1. rhombohedral CuAl4GaO8 (R3m): HSEsol computed band gap 2.4 eV
2. trigonal ordered In0.5Ga0.5Se0.5Te0.5 (P3m1), under biaxial strain of -1.5% in the (0001) plane, other dimensions fixed: DD-r2SCANH+SOC computed band gap 1.0 eV
3. monoclinic ordered Sc0.5In0.5WN3 (Pm), (100)-plane biaxial strain: -3%: GLLB-SC computed band gap 2.7 eV
4. rhombohedral ordered CdBeS1.5Se0.5 (R3m): PBEsol computed band gap 1.6 eV
5. chalcopyrite-type CuPN2: DSH (remark: doubtful: the step to a band edge, which was taken from another method's bands, may not hold here) computed band gap 4.1 eV
6. tetragonal CaY2InN (P4/mmm): HSE06 computed band gap 0.0 eV
7. Ca4NSbTe (Cmcm): HSE06 computed band gap 1.4 eV
8. Li4AgCl5 (R3m), +2% uniaxial strain along [1-100], other dimensions held: HSE12s computed band gap 4.4 eV
9. trigonal Ti3VC2As2 (P3m1): LDA computed band gap 0.0 eV
10. cubic K2BiRuO6 (Fm-3m): WC computed band gap 0.0 eV
11. triclinic ordered Si0.75Ge0.25TeI (P1), (010)-plane biaxial strain: -1.5%: sX-LDA computed band gap 1.0 eV
12. tetragonal Sc2CoPd (P4/mmm): HISS computed band gap 0.0 eV
13. hexagonal Pd6Ge2Si (P-62m), lattice fixed to that of Ni6Ge2Si: PBEsol computed band gap 0.0 eV
14. SnPbYI7 (Cm): TPSS computed band gap 2.1 eV
15. monoclinic ordered Ta0.5Nb0.5W0.5Mo1.5 (Pm): BLYP computed band gap 0.0 eV
16. tetragonal B3N2As (I-4m2): DD-r2SCANH computed band gap 1.9 eV
17. monoclinic ZrTeS4 (C2/m): GLLB-SC computed band gap 1.8 eV
18. orthorhombic Sr2Ag (Pnnm), under 4 GPa: AM05 computed band gap 0.0 eV
19. monoclinic SnZr2Se3Te3 (Cm): r2SCAN+rVV10 computed band gap 0.0 eV
20. trigonal ZnTiN2 (P3m1): PBEsol computed band gap 1.0 eV
21. cubic Ta3W (Fm-3m), lattice fixed to that of V3W: HSE06 computed band gap 0.0 eV
22. rhombohedral SrCO3 (R3m), uniaxial ε_[0001] = +1.5%, ε_⊥ = 0: HSE06 computed band gap 6.2 eV
23. InGa2AlAs4 (Pmm2): DD-RSH-CAM computed band gap 1.4 eV
24. Ba2AuN (R3m): TPSSh computed band gap 1.3 eV
25. rhombohedral Ga3B4P7 (R3m): HSE06 computed band gap 1.0 eV
26. SiP (R-3m), -1% biaxial strain in the (0001) plane: sX-LDA computed band gap 0.7 eV; vs measured: unstrained SiP (Cmc21): band gap 1.71 eV
27. Co3PtN (Pm-3m), +2% biaxial strain in the (001) plane, other dimensions held: r²SCAN computed band gap 0.0 eV
28. monoclinic InHBr (C2/m): WC computed band gap 2.1 eV
29. orthorhombic Cd2AlPN4 (Pmn2_1): MGGAC computed band gap 1.7 eV
30. orthorhombic Zn2InNO2 (Cmc2_1): r2SCAN+rVV10 computed band gap 0.7 eV
31. anatase (TiO2), ε_[001] = +0.8%, uniaxial: HSE06 computed band gap 3.7 eV; vs measured: unstrained TiO2 (anatase, I41/amd): band gap 3.2 eV
32. tetragonal Rb2CrF5 (P4/mmm): HSE06 computed band gap 5.1 eV